Calculated properties

When the Rh-Hg compound RhHg2 (space group P4/mmm, tetragonal) is calculated with r²SCAN+rVV10, the volume per atom is 20.9 Å^3/atom. As measured, it has a volume of 20.70 Å³/atom (diffraction).

We ran DFT (r2SCAN) on Cs2NaYBr6 (space group R-3m) and found that its mass density is 3.85 g/cm3, its energy relative to competing phases is 10 meV per atom and its cohesive energy of the solid is 3.55 eV per atom. Measurements on Cs2NaYBr6 (Fm-3m) find a density of 3.9 g/cm³ (Ce-doped).

When magnesium scandium vanadium oxide (MgScVO4) (space group P4_122, tetragonal) is calculated with DFT (r2SCAN), the volume per atom is 11.2 Å^3/atom.

When MnO (manganous oxide) (space group P6_3/mmc, hexagonal) is calculated with r²SCAN+U, the ΔHf is -1.95 eV per atom. Experiment gives MnO (cubic, Fm-3m) a formation enthalpy of -385 kJ/mol (298 K).

When palladium titanium oxide (PdTiO3) (space group R-3, rhombohedral) is calculated with r²SCAN+U, the B0 is 185 GPa.

We ran PBE0 on K4RuSb3F24 (space group Pmmm) and found that its volume per atom is 17.4 Å^3/atom.

We ran r²SCAN+rVV10 on zirconium sulfide (Zr2S) (space group Pnnm, orthorhombic) and found that its ΔHf is -1.29 eV per atom.

When RbCuBeTe2 (space group Cmme) is calculated with r²SCAN+rVV10, the magnetic moment is 0.00 μB/atom.